[PET-OMAD-S (machine-learned potential)] Pd7CuAu (Cm): average volume per atom = 14.5 A^3/atom
[GGA-PBEsol] Co15CrTa8 (R-3m) (remark: doubtful): largest atomic spin magnetic moment = 0.124 μB
[PET-OMat-S (machine-learned potential)] MoNb3Ru2 (P4/mmm): average volume per atom = 16.4 A^3/atom
[TM] Al4Cu2Fe (Fmmm): density of states N(E) averaged over approximately EF ± 0.4 eV = 0.489 states/eV per atom
[HSE] Ba3O5V (I4/mcm), Ba_i^0, 36-atom supercell: largest displacement of a host atom = 1.407 Å
[HSE12s] CoIr3 (Imm2), (100)-oriented surface, 8.1 Å slab: net magnetization = 0.94 μ_B/atom
[r²SCAN] strontium magnesium pyrophosphate (SrMgP2O7) (C2): average volume per atom = 12.2 A^3/atom [measured: SrMgP2O7 (P21/c): volume 12.72 Å³/atom (293 K, diffraction)]
[PET-OMat-S (machine-learned potential)] AsScSe (I4/mmm), V_Sc^0, 30-atom cell, μi = μi(pure element): formation energy E_f = 4.80 eV
[GGA-PBEsol] AlGa2InO6 (C2/c), (010)-oriented surface, 9.0 Å slab: calculated E_gap = 1.30 eV
[GGA-PBEsol] beta-diniobium carbide, Rh_Nb, 1 out of 18: density of states N(E) averaged over approximately EF ± 0.4 eV = 0.464 states/eV per atom
[HSE] AlSiTe (R-3m), 2D sheet, layer number N = 1: E_vac − E_CBM = 3.19 eV
[HSE] Cl7Nb3Te, V_Cl^0 (site 2 of 3) in a sheet, 33-atom supercell (remark: doubtful: differences from other cells or methods may come from unequal k-meshes, smearings or other settings): calculated largest energy gap near the Fermi level = 0.582 eV, calculated energy gap between occupied and unoccupied states = 0.252 eV, largest atomic spin magnetic moment = 0.388 μB